DFT results

[rVV10] spinel CdSc₂S₄: formation energy = -1.64 eV per atom
[MACE-MPA-0 (a learned potential that was trained on PBE), at its own relaxed structure and not DFT's] L12 Pd₃Sn (space group Pm3̄m, cubic): formation energy = -0.51 eV per atom
[BLYP] CsCl-type CsI (space group Pm-3m): formation energy = -1.58 eV per atom; vs measured: formation enthalpy = -346.6 kJ/mol (298 K)
[BEEF-vdW] alpha-MnMoO₄: formation energy = -1.94 eV per atom; vs measured: formation enthalpy = -284.8 kcal/mol, or -2.058 eV/atom (298 K, solution calorimetry)
[LDA] Sc₅Pb₃ intermetallic (space group P6₃/mcm, hexagonal): formation energy = -0.58 eV per atom; vs measured: formation enthalpy = -490.4 kJ/mol (high-temperature direct synthesis calorimetry)
[r2SCAN+D3] filled skutterudite PrFe₄P₁₂: formation energy = -0.60 eV per atom
[r2SCAN+rVV10] Cs2AgInCl6 double perovskite (space group Fm-3m): formation energy = -1.75 eV per atom
[RPBE] zinc-blende AlP (space group F-43m): formation energy = -0.63 eV per atom; vs measured: formation enthalpy = -166.5 kJ/mol (single crystal, 298 K)
[revPBE] neodymium nickel boride (Nd₃Ni₁₃B₂) (space group P6/mmm, hexagonal): formation energy = -0.36 eV per atom
[PBE+D3] LiIO₃ (space group P6₃, hexagonal): formation energy = -1.00 eV per atom; vs measured: formation enthalpy = -120.31 kcal/mol, or -1.0434 eV/atom (298 K)
[AM05] Cu2MnAl Heusler alloy (space group Fm-3m): formation energy = -0.10 eV per atom
[optB88-vdW] Tl2Hg3Se4 (space group C2/c): formation energy = -0.24 eV per atom